Calculated properties

When rhombohedral perovskite LaAlO3 is calculated with MACE-MPA-0 (machine-learned potential), the wavenumber of the lowest-lying optical phonon at the Brillouin zone centre (negative if imaginary) is 43.44 cm^-1. In the lab, unstrained PtSn2 (Fm-3m) shows a volume of 22.19 Å³/atom (diffraction). When fluorite-type PtSn2 (under biaxial strain of -0.8% in the (001) plane) is calculated with GGA-PBE, the average volume per atom is 23.7 A^3/atom. When a 2D form of GaTe is calculated with RPBE, the ionization potential is 5.19 eV. When SnGeSi12 (R3m) (+1.5% biaxial strain in the (0001) plane) is calculated with GGA-PBEsol, the strain energy Es is 5.476 meV per atom and the average in-plane normal stress (+ tensile, − compressive) is 2.693 GPa. When Al6N5P (Cm, No. 8) ((001) biaxial strain, ε∥ = -3%, ε⊥ = 0) is calculated with GGA-PBE, the strain energy Es is 27.48 meV per atom and the average in-plane normal stress (+ tensile, − compressive) is -12.81 GPa. When 6H-CdI2 (P-3m1, No. 164) (under biaxial strain of -1.5% in the (0001) plane) is calculated with PBE+D3(BJ) (remark: without LO-TO splitting), the maximum zone-center phonon frequency (no LO-TO splitting) is 152 cm^-1. When Cs2PtC2 (P-3m1, No. 164) (under biaxial strain of -0.75% in the (10-10) plane) is calculated with GGA-PBE (remark: doubtful), the directional harmonic mean hole mass ⟨1/mh*⟩⁻¹ is 0.361 m0. When Sn3ZnO4 (R3m, No. 160) (at 1 GPa) is calculated with DFT-LDA, the effective mass of electrons is 0.65 m0. Measurements on SrO (Fm-3m) find a volume of 17.19 Å³/atom (298 K, diffraction). We ran GGA-PBEsol on NaCl-type SrO and found that its average volume per atom is 16.9 A^3/atom. When GaSc4N5 (R-3m) is calculated with PET-OMAD-S (machine-learned potential), the elastic constant C44 is 98.43 GPa, the ν (Hill average) is 0.243, the longitudinal wave velocity of the polycrystalline aggregate is 8.469 km/s, the transverse acoustic velocity vT in polycrystalline form is 4.936 km/s and the Debye characteristic temperature from elastic data is 737.9 K. When YHfCu2Si4 (P4mm, No. 99) is calculated with optB88-vdW, the formation energy is -0.38 eV per atom. Experiment gives InN (Fm-3m) a bulk modulus of 170 GPa. We ran GFN1-xTB (tight binding) on rock-salt InN (Fm-3m) and found that its bulk modulus B is 125 GPa. When Ag2InSn (P3m1) (+2% biaxial strain in the (0001) plane) is calculated with DFT-LDA (remark: doubtful), the density of electronic states g(E) within roughly 0.2 eV on either side of the Fermi level is 0.344 states/eV per atom. When Ge2HfTiO6 (I4mm, No. 107) (at 6 GPa) is calculated with r²SCAN, the effective mass of electrons is 0.43 m0. As measured, BaZrS3 (Pnma) has a band gap of 1.85 eV (distorted perovskite, ceramic, optical measurement). We ran HSE06@PBE on GdFeO3-type BaZrS3 and found that its computed energy band gap is 1.72 eV. When Co3Fe (P4/mmm, No. 123) is calculated with r²SCAN (remark: not the ground state), the total magnetic moment per atom is 1.23 Bohr magnetons per atom.